Simulation summary

alpha-MoO3 (cell and ions relaxed in r2SCAN+rVV10) was studied in LC-ωPBE, where its computed Eg equals 8.63 eV. Measurements on MoO3 (Pnma) find an optical gap of 3.05 eV (approximate).
Within OFR2, MnGeP2 (I-42d) is found to have an enthalpy of formation of -0.14 eV per atom.
NH4Cl (P-43m) was studied in r2SCAN+D3, where its enthalpy of formation equals -0.70 eV per atom. Experiment gives NH4Cl (solid, Pm-3m) a formation enthalpy of -314.8 kJ/mol, or -0.5438 eV/atom (298 K).
hcp Gd was studied in r2SCAN+D3, where its Gd spin moment equals 7.58 μB. When it is measured, the ordered moment is 6.44 μB (single crystal, for Gd, local 4f moment by spin density integration, below saturation at unstated measurement temperature, excludes conduction electron polarization, polarized neutron diffraction).
Within BLYP, FeGe2 (I4/mcm) is found to have a cell length a of 6.063 angstrom and a lattice parameter c of 5.074 angstrom. As measured, FeGe2 (I4/mcm) has a = 5.9, c = 4.94 Å (tetragonal).
Within HSE06, Sr5Nb4O15 (P-3c1, #165) is found to have a cell length a of 5.654 angstrom and a lattice parameter c of 22.990 angstrom. When it is measured, a = 5.655 Å (powder X-ray diffraction).
NaSb (P21/c, #14) was studied in r2SCAN, where its enthalpy of formation equals -0.46 eV per atom. As measured, it has a formation enthalpy of -62.75 kJ/mol, or -0.3252 eV/atom (298.15 K, National Bureau of Standards selected value).
LiYbW2O8 (P2/c, #13) was studied in PBE+D3, where its cell length a equals 4.972 angstrom, its b lattice parameter equals 5.919 angstrom, its lattice parameter c equals 10.869 angstrom and its β angle equals 114.69 °.
spinel MnCr2S4 (Fd-3m) was studied in HSEsol, where its Mn spin moment equals 4.25 μB and its Cr spin moment equals 2.90 μB. In experiments on it, the ordered moment is 4.7 μB (for Mn, at 4.2 K, by neutron diffraction) and the ordered moment is 3 μB (for Cr, at 4.2 K, by neutron diffraction).
γ-Sn3N4 was studied in HSE06+D3, where its cell length a equals 8.930 angstrom. Measurements on it find a = 9.037 Å (powder, neutron diffraction).
Ba5Ta4O15 (P-3m1, #164) (geometry: r2SCAN) was studied in r2SCAN with spin-orbit coupling, where its computed Eg equals 3.51 eV. Experimentally, it has a band gap of 3.98 eV (powder, UV-vis diffuse reflectance).
wolframite-type ZnWO4 was studied in r2SCAN, where its high-frequency relative permittivity equals 4.90.